{"formula": "Ag₂Pd₃", "sg": "#123", "case": "+1% biaxial strain in the (001) plane", "xc": "HSEsol", "computed band gap E_g [eV]": 0.0}
{"formula": "SnCdF₆", "sg": "#148", "xc": "r2SCAN0", "computed band gap E_g [eV]": 7.4}
{"formula": "PbTaY", "sg": "#129", "xc": "r2SCAN", "computed band gap E_g [eV]": 0.0}
{"formula": "PdBaSe₂O₆", "sg": "#15", "xc": "WC", "computed band gap E_g [eV]": 1.6, "experiment": "band gap 2.15 eV (powder, diffuse reflectance absorption edge)"}
{"formula": "WV", "sg": "#65", "xc": "MS-B86bl", "computed band gap E_g [eV]": 0.0}
{"formula": "Hg₃Pb₂S₄Se", "sg": "#160", "xc": "HSE06", "computed band gap E_g [eV]": 0.6}
{"formula": "Fe₃As", "sg": "#194", "xc": "r2SCAN+SOC", "computed band gap E_g [eV]": 0.0}
{"formula": "VInCd₂As₄", "sg": "#82", "case": "-0.75% biaxial strain in the (001) plane", "xc": "HSE03", "computed band gap E_g [eV]": 0.3}
{"formula": "TaPtCoZn", "sg": "F-43m", "xc": "PBEsol", "remark": "not the ground state", "computed band gap E_g [eV]": 0.0}
{"formula": "Al₆WTi", "sg": "#12", "case": "+0.5% uniaxial strain along [100]", "xc": "WC", "computed band gap E_g [eV]": 0.0}
{"formula": "pentaerythritol (C₅H₁₂O₄)", "xc": "r2SCAN+D3(BJ)", "computed band gap E_g [eV]": 5.7}
{"formula": "C₆H₁₄N₈NiO₂", "sg": "#14", "case": "at 8 GPa", "xc": "LDA", "computed band gap E_g [eV]": 1.1}
{"formula": "Fe₄CrV", "sg": "#216", "xc": "BEEF-vdW", "remark": "doubtful", "computed band gap E_g [eV]": 0.0}
{"formula": "SnIrTiLi", "sg": "#216", "xc": "PBEsol+DMFT", "computed band gap E_g [eV]": 0.9}
{"formula": "AlYGeO₅", "sg": "#55", "case": "+1.12% shear strain between [100] and [001]", "xc": "HSE06", "computed band gap E_g [eV]": 5.9}
{"formula": "HfSc₂CdO₆", "sg": "#187", "xc": "r2SCAN+rVV10", "computed band gap E_g [eV]": 0.0}